Simulation summary

According to DFT (r2SCAN), Pb$_\text{Sb}$ (next to 1 Co, 1 Rh and 2 Sb) in RhCo$_3$Sb$_{12}$ (space group R$\bar{3}$) (1 of 24 replaced) has a lattice constant a of 12.97 Å, a lattice constant c of 7.890 Å, a mean distance from the doped site to its 4 nearest neighbours of 2.828 Å and a change in volume per atom of 0.624 %.
Measurements on Pd13Tl9 (P-3m1) find a = 8.958, c = 5.623 Å (diffraction). At the DFT (r2SCAN) level, Pd$_{13}$Tl$_9$ (space group P$\bar{3}$m1) shows a lattice constant a of 9.057 Å and a lattice constant c of 5.713 Å.
At the DFT (r2SCAN) level, Ir$_\text{Co}$ in full-Heusler FeCo$_2$Ga (1 of 16 replaced) shows a lattice constant a of 5.702 Å, a mean distance from the doped site to its 8 nearest neighbours of 2.529 Å and a change in volume per atom of 1.605 %.
According to DFT (r2SCAN), Li substituting for Hg in Cu2HgSnS4 (space group I-42m) (1 in 4) has a lattice constant a of 5.542 Å, a lattice constant c of 10.94 Å, a mean distance from the doped site to its 4 nearest neighbours of 2.428 Å and a change in volume per atom of -1.645 %.
At the DFT (r2SCAN) level, Zr$_2$Ni$_3$Sn$_2$ (space group R3m) shows a lattice constant a of 4.374 Å and a lattice constant c of 21.55 Å.
According to DFT (PBEsol), Au substituting for Pt (site 2 of 5) in V3FePt12 (space group P4/mmm) (8.33% Au) has a lattice constant a of 3.879 Å, a lattice constant c of 15.50 Å, a mean distance from the doped site to its 12 nearest neighbours of 2.765 Å and a change in volume per atom of 0.885 %.
According to DFT (r2SCAN), La$_\text{Y}$ in 2H delafossite YCuO$_2$ (1 of 8 replaced) has a lattice constant a of 3.573 Å, a lattice constant c of 11.32 Å, a mean distance from the doped site to its 6 nearest neighbours of 2.405 Å and a change in volume per atom of 2.218 %.
At the DFT (r2SCAN) level, Ir5Rh2Co7 (space group P3m1) shows a lattice constant a of 2.661 Å and a lattice constant c of 29.20 Å.
At the DFT (PBEsol) level, MnRuIrGe (space group F$\bar{4}$3m) shows a lattice constant a of 5.982 Å.
At the DFT (r2SCAN) level, As$_\text{O}$ (site 1 of 4) in SrAl$_4$O$_7$ (space group C2/c) (1 of 28 replaced) shows a lattice constant a of 13.42 Å, a lattice constant b of 9.167 Å, a lattice constant c of 5.508 Å, a mean distance from the doped site to its 2 nearest neighbours of 2.292 Å and a change in volume per atom of 4.029 %.
According to DFT (r2SCAN), Pb$_\text{Sb}$ (next to 2 Y and 4 Zr) in Y$_2$ZrSb$_3$ (space group I4/mmm) (1 of 15 replaced) has a lattice constant a of 4.301 Å, a lattice constant c of 18.21 Å, a mean distance from the doped site to its 6 nearest neighbours of 3.057 Å and a change in volume per atom of 0.273 %.
At the DFT (PBEsol) level, Ni$_4$Au$_3$ (space group I4/mmm) shows a lattice constant a of 2.767 Å, a lattice constant c of 24.26 Å, a density of 14.77 g/cm³, a mean distance to the nearest neighbour of 2.502 Å and a shortest distance between two atoms of 2.384 Å.
At the DFT (PBEsol) level, MnFe$_{11}$Pt$_2$Pd$_2$ (space group Amm2) shows a lattice constant a of 3.792 Å, a lattice constant b of 14.78 Å and a lattice constant c of 7.127 Å.
At the DFT (r2SCAN) level, O$_\text{N}$ (next to 6 Ta) in Ta$_2$NbN$_3$ (space group Amm2) (with 6.67% oxygen) shows a lattice constant a of 2.891 Å, a lattice constant b of 2.944 Å, a lattice constant c of 15.29 Å, a mean distance from the doped site to its 6 nearest neighbours of 2.258 Å and a change in volume per atom of 0.138 %.
At the DFT (r2SCAN) level, Ba substituting for Rb in RbLaMo2O8 (space group P4/nnc) (1 in 4) shows a lattice constant a of 6.253 Å, a lattice constant c of 9.824 Å, a mean distance from the doped site to its 8 nearest neighbours of 2.818 Å and a change in volume per atom of -2.546 %.
At the DFT (r2SCAN) level, N$_\text{S}$ in Pd$_3$Sn$_2$S$_2$ (space group I2$_1$3) (1 of 8 replaced) shows a lattice constant a of 8.186 Å, a mean distance from the doped site to its 3 nearest neighbours of 2.045 Å and a change in volume per atom of -1.445 %.